γ-CuTi-type AgTi, +0.75% uniaxial deformation along [100] by DFT (LDA) -> calculated energy band gap 0.0 eV
BrClInK (P4mm, No. 99), in the TlInClBr lattice by HSE06@PBE -> calculated energy band gap 3.2 eV
Mo$_{2}$SSe$_{3}$, two-dimensional crystal by DFT (LDA) -> calculated energy band gap 1.6 eV
BaSnF6 (R-3) by HSE06@PBE -> calculated energy band gap 7.7 eV
IrNiCuAl (P4mm) by PW91 -> calculated energy band gap 0.0 eV
silicon dioxide (P3$_{1}$21, No. 152), 5 GPa by GW (G0W0@PBE) -> calculated energy band gap 8.9 eV [measured: SiO2 (quartz, P3121) at ambient pressure: band gap 9.0 eV (approximate)]
Al$_{2}$CaSe$_{6}$Zr (I$\bar{4}$2m, No. 121) by DFT-PBE -> calculated energy band gap 0.0 eV
lead titanium oxide (Pm$\bar{3}$m, No. 221), in the PbHfO$_{3}$ lattice by B3LYP -> calculated energy band gap 3.2 eV
AlGa$_{2}$N$_{4}$Sc (P3m1, No. 156) by DFT-HSE06 -> calculated energy band gap 3.5 eV
LuO$_{14}$Sc$_{5}$Ta$_{2}$ (C2, No. 5), biaxially strained by +3.6% in the (001) plane by DFT-PBE -> calculated energy band gap 3.4 eV
MgZn3SnO6 (R3m), -1% uniaxial strain along [1-100] by DFT-PBEsol -> calculated energy band gap 0.2 eV
Li2GeTeO6 (R3), +2% biaxial strain in the (0001) plane by DFT-PBE -> calculated energy band gap 1.6 eV [measured: unstrained Li2GeTeO6 (R3): band gap 4.65 eV (powder, diffuse reflectance)]